First-principles data

* bct In: PBEsol ρ$_{calc}$ 7.452 g/cm³, average nearest-neighbor distance ⟨d$_{NN}$⟩ 3.277 Å; vs measured: density = 7.31 g/cm³ (distorted ccp)
* WVO4 (I-4m2), started as F222: PBE ρ$_{calc}$ 6.778 g/cm³, average nearest-neighbor distance ⟨d$_{NN}$⟩ 1.966 Å, a-axis lattice constant 3.912 Å, c-axis lattice parameter 9.566 Å, minimum W–neighbor distance d$_{min}$ 1.947 Å
* AgHF$_{2}$ (R$\bar{3}$m): PBE ρ$_{calc}$ 4.067 g/cm³, average nearest-neighbor distance ⟨d$_{NN}$⟩ 1.491 Å, a-axis lattice constant 3.847 Å, c-axis lattice parameter 14.04 Å, mean distance between the silver site and the 6 closest atoms 2.521 Å
* Sr3Mn2O7 (I4/mmm): PBEsol ρ$_{calc}$ 5.629 g/cm³, average nearest-neighbor distance ⟨d$_{NN}$⟩ 2.061 Å, a-axis lattice constant 3.789 Å, c-axis lattice parameter 19.92 Å, mean distance between the manganese site and the 6 closest atoms 1.900 Å
* TiWAl2Co2 (C2221): PBE ρ$_{calc}$ 8.368 g/cm³, average nearest-neighbor distance ⟨d$_{NN}$⟩ 2.512 Å, a-axis lattice constant 6.816 Å, lattice parameter b 6.824 Å, c-axis lattice parameter 6.886 Å
* GaInN2 (P3m1): PBE ρ$_{calc}$ 6.345 g/cm³, average nearest-neighbor distance ⟨d$_{NN}$⟩ 2.028 Å, a-axis lattice constant 3.398 Å, c-axis lattice parameter 16.69 Å, mean distance between the indium site and the 4 closest atoms 2.143 Å
* zinc-blende GaSb (F-43m): PBEsol ρ$_{calc}$ 5.564 g/cm³, average nearest-neighbor distance ⟨d$_{NN}$⟩ 2.648 Å, a-axis lattice constant 6.114 Å, mean distance between the antimony site and the 4 closest atoms 2.648 Å; vs measured: density = 5.61 g/cm³ (300 K), a = 6.094 Å (cubic, 298 K)
* Bi$_{3}$AsO$_{7}$ (P$\bar{1}$): PBE ρ$_{calc}$ 8.324 g/cm³, average nearest-neighbor distance ⟨d$_{NN}$⟩ 2.008 Å, a-axis lattice constant 6.448 Å, lattice parameter b 7.141 Å, c-axis lattice parameter 7.570 Å, mean distance between the arsenic site and the 6 closest atoms 1.893 Å
* NaCl-type SrO: rev-vdW-DF2 ρ$_{calc}$ 4.996 g/cm³, average nearest-neighbor distance ⟨d$_{NN}$⟩ 2.582 Å, a-axis lattice constant 5.165 Å, mean distance between the strontium site and the 4 closest atoms 2.582 Å; vs measured: density = 4.99 g/cm³ (rock salt, 300 K, X-ray density), a = 5.14 Å (rock salt, 298 K)
* HfGeO4 (P4/nbm): r2SCAN ρ$_{calc}$ 8.624 g/cm³, average nearest-neighbor distance ⟨d$_{NN}$⟩ 1.853 Å, a-axis lattice constant 5.088 Å, c-axis lattice parameter 4.688 Å, mean distance between the hafnium site and the 6 closest atoms 2.186 Å
* Mn$_{3}$Fe$_{3}$Pb$_{2}$ (P$\bar{6}$m2): PBEsol ρ$_{calc}$ 11.03 g/cm³, average nearest-neighbor distance ⟨d$_{NN}$⟩ 2.504 Å, a-axis lattice constant 5.549 Å, c-axis lattice parameter 4.216 Å, mean distance between the lead site and the 12 closest atoms 2.781 Å
* InNa$_{3}$O$_{2}$ (Pmmm): r2SCAN ρ$_{calc}$ 3.508 g/cm³, average nearest-neighbor distance ⟨d$_{NN}$⟩ 2.252 Å, a-axis lattice constant 3.366 Å, lattice parameter b 4.406 Å, c-axis lattice parameter 6.887 Å, mean distance between the sodium site and the 2 closest atoms 2.300 Å
* LaAuSn (P6$_{3}$mc): PBEsol ρ$_{calc}$ 9.981 g/cm³, average nearest-neighbor distance ⟨d$_{NN}$⟩ 2.920 Å, a-axis lattice constant 4.750 Å, c-axis lattice parameter 7.740 Å, mean distance between the lanthanum site and the 14 closest atoms 3.440 Å; vs measured: a = 4.738, c = 7.863 Å (LiGaGe-type hexagonal, single crystal, 296 K, single-crystal XRD)
* TaSbS$_{5}$ (I4mm), at 20 GPa: PBEsol ρ$_{calc}$ 5.458 g/cm³, average nearest-neighbor distance ⟨d$_{NN}$⟩ 2.281 Å, mean distance between the sulfur site and the 2 closest atoms 2.361 Å
* ZnCdC$_{2}$O$_{6}$ (R$\bar{3}$): PBEsol ρ$_{calc}$ 4.773 g/cm³, average nearest-neighbor distance ⟨d$_{NN}$⟩ 1.475 Å, a-axis lattice constant 4.804 Å, c-axis lattice parameter 15.55 Å, mean distance between the cadmium site and the 6 closest atoms 2.304 Å
* HfTa$_{2}$Nb$_{2}$N$_{5}$ (Amm2): PBEsol ρ$_{calc}$ 12.35 g/cm³, average nearest-neighbor distance ⟨d$_{NN}$⟩ 2.173 Å, a-axis lattice constant 4.388 Å, lattice parameter b 4.389 Å, c-axis lattice parameter 22.23 Å